orthorhombic ZrCoSi3 (space group Cmmm) by SevenNet-0 (machine-learned potential) -> compression modulus 118 GPa
monoclinic ScSeS (space group C2/m) by PET-MAD-S 1.6 (machine-learned potential) -> compression modulus 45 GPa
monoclinic Cd2Zn4STeSe4 (space group Cm) by Stillinger-Weber (force field) -> compression modulus 68 GPa
orthorhombic Hf3Ir3Co3AlIn2 (space group Imm2) by r2SCAN meta-GGA -> compression modulus 185 GPa
orthorhombic HfZr2Rh2NiAl3 (space group Amm2) by DFT (PBEsol) -> compression modulus 159 GPa
tetragonal SrIr4Ga2Ge4 (space group I-42m) by DFT (PBEsol) -> compression modulus 152 GPa
orthorhombic Hf2Zr4FeSn2 (space group Amm2) by PET-OMat-S (machine-learned potential) -> compression modulus 107 GPa
tetragonal Hf2Pt3Pd (space group P4mm) by DFT (PBEsol) -> compression modulus 205 GPa
monoclinic Al3BAs4 (space group Cm) by GAM -> compression modulus 70 GPa
monoclinic MgAgCl3 (space group P21/m) by DFT (PBEsol) -> compression modulus 15 GPa
3R-AgGaO2 by HSE06 hybrid DFT -> compression modulus 156 GPa [observed: bulk modulus 172 GPa (delafossite, powder, high-pressure X-ray diffraction)]
MgRhSb (space group F-43m) by DFT (PBEsol) -> compression modulus 107 GPa